Compound	Space group	System	Theory	Remark	Result	experimental value
KLiZnO2	#12	Cd substituting for Zn, site fraction 1/6	r2SCAN+rVV10	-	substitution energy E_sub 1.27 eV	-
ZrSc5Fe4Cu2	#139	-	DFT (r2SCAN)	-	E_mix (ref. Sc3Fe2Cu and Zr3Fe2Cu, both P4/mmm) -40.67 meV atom⁻¹	-
Cu3P2O8	#146	-	hybrid DFT (HSE06)	not the ground state	computed energy separation between the highest filled and lowest empty states 3.373 eV; max. atomic spin moment m_s 0.778 μ_B	Cu3P2O8 (P-1): ordered moment = 0.68 μB (for Cu)
(11-20) YbZn2As2 surface	#164	8.3 Å thick	DFT (r2SCAN)	doubtful	computed band gap 0.32 eV	-
Ba2SrPd9	#12	-	vdW-DF3-opt1	doubtful: the average over energy may be far from the value at the Fermi level itself, and can even change the other way	density of electronic states g(E) within roughly 0.4 eV on either side of the Fermi level 0.685 states/eV per atom	-
HfIrSn	F-43m	(110) surface, 11.1 Å film	mBEEF	doubtful: it includes the strain energy of another functional's geometry	E_surf 1.66 J m-2	-
HfAuIn	#187	Ag substituting for Au, site fraction 1/12	DFT-PBEsol	-	substitution energy E_sub 0.60 eV	-
(010) ScTi2N2 surface	#71	10.3 Å thick	DFT-PBEsol	-	E_surf 1.91 J m-2	-